Formula & Symmetry & Method & Bulk modulus K [GPa] & experiment \\
\hline
rhombohedral LaAlO3 & R-3c & revPBE+D3 & 186 & bulk modulus = 195.8 GPa (average of Carpenter et al.'s measured elastic constants) \\
rhombohedral BiFeO3 & R3c & r²SCANh, Reuss's bound, as under hydrostatic pressure & 102 & bulk modulus = 100 GPa (powder, synchrotron XRD in a diamond anvil cell at room temperature) \\
orthorhombic HfPbO₃ & Pbam & vdW-DF3-opt2 & 137 & bulk modulus = 142 GPa (orthorhombic perovskite) \\
niningerite (MgS) & - & rVV10 & 74 & bulk modulus = 78.9 GPa \\